Computed values

We ran PBE on hexagonal SrAgAs (space group P63/mmc) and found that its average volume per atom is 25 Å3/atom. Experimentally, it has a volume of 24.55 Å³/atom (diffraction). We ran r2SCAN on cubic Pb2La2O7 (space group Fd-3m) and found that its average volume per atom is 15 Å3/atom. We ran r2SCAN on orthorhombic AgTaSe3 (space group Cmcm) and found that its average volume per atom is 21 Å3/atom. We ran r2SCAN+rVV10 on triclinic MgSO3·5H2O (space group P1) (non-spin-polarized) and found that its average volume per atom is 8 Å3/atom. When elpasolite Rb2NaBiF6 is calculated with r2SCAN, the average volume per atom is 18 Å3/atom. Measurements on it find a volume of 18.24 Å³/atom (diffraction). We ran r2SCAN on trigonal Zn3MnS4 (space group P3m1) and found that its average volume per atom is 20 Å3/atom. We ran r2SCAN on orthorhombic BaPt5Si3 (space group Cmcm) (non-spin-polarized) and found that its average volume per atom is 18 Å3/atom. We ran HSEsol on monoclinic RbAlTeS (space group Cc) and found that its average volume per atom is 33 Å3/atom. We ran r2SCAN on La2RhAuSn2 (space group P21/m) and found that its average volume per atom is 25 Å3/atom. When CeYb4O5 (space group I4/m) is calculated with r2SCAN+U, the average volume per atom is 14 Å3/atom. We ran r2SCAN on trigonal Fe4IrP (space group P-3m1) and found that its average volume per atom is 12 Å3/atom. When rhombohedral NaHg3O3I (space group R-3) is calculated with r2SCAN+rVV10, the average volume per atom is 22 Å3/atom. We ran r2SCAN+U on cubic AgCoF3 (space group Pm-3m) and found that its average volume per atom is 13 Å3/atom. When tetragonal SrMnPF (space group P4/nmm) is calculated with r2SCAN, the average volume per atom is 18 Å3/atom. We ran r2SCAN+U on monoclinic La2CoSnO6 (space group P21/c) and found that its average volume per atom is 13 Å3/atom. When tetragonal Ti2CuSb3 (space group P-4m2) is calculated with PBE, the average volume per atom is 20 Å3/atom. In experiments on it, the volume is 22.18 Å³/atom (diffraction). We ran r2SCAN+rVV10 on monoclinic As2SeS2 (space group Cc) and found that its average volume per atom is 27 Å3/atom. We ran r2SCAN on orthorhombic CaLu2ZrN4 (space group Fmm2) and found that its average volume per atom is 13 Å3/atom. We ran HSEsol on trigonal Al2Se3 (space group P31) and found that its average volume per atom is 24 Å3/atom. Experimentally, Al2Se3 (Cc) has a volume of 24.63 Å³/atom (diffraction). We ran HSE06 on monoclinic Cu2Ti3O7 (space group C2/m) and found that its average volume per atom is 14 Å3/atom. We ran r2SCAN on cubic Fe2HfAl (space group Fm-3m) and found that its average volume per atom is 14 Å3/atom. When LaNi2Sb2 (space group I4/mmm) is calculated with r2SCAN, the average volume per atom is 21 Å3/atom. When monoclinic NdSmLu2O6 (space group P21/m) is calculated with PBE, the average volume per atom is 14 Å3/atom. We ran r2SCAN on orthorhombic HBO2 (space group P212121) and found that its average volume per atom is 7 Å3/atom. In the lab, HBO2 (P21/c) shows a volume of 8.79 Å³/atom (183 K, diffraction). We ran r2SCAN+rVV10 on orthorhombic ThGeF8 (space group Cmcm) and found that its average volume per atom is 14 Å3/atom. We ran r2SCAN on α-TiO and found that its average volume per atom is 11 Å3/atom. In experiments on it, the volume is 10.80 Å³/atom (diffraction). We ran r2SCAN+rVV10 on triclinic TiSnF8 (space group P-1) and found that its average volume per atom is 13 Å3/atom. We ran r2SCAN+rVV10 on tetragonal CdThV2O8 (space group I-4m2) and found that its average volume per atom is 14 Å3/atom. When monoclinic SrAlBO4 (space group Cc) is calculated with HSE06, the average volume per atom is 12 Å3/atom. When orthorhombic Ni2Au7Ga3 (space group Pmmm) is calculated with r2SCAN, the average volume per atom is 16 Å3/atom. We ran r2SCAN+U on KLa2FeO4 (space group P-6m2) and found that its average volume per atom is 19 Å3/atom. We ran r2SCAN+U on CaMo2O7 (space group Cmc21) and found that its average volume per atom is 13 Å3/atom.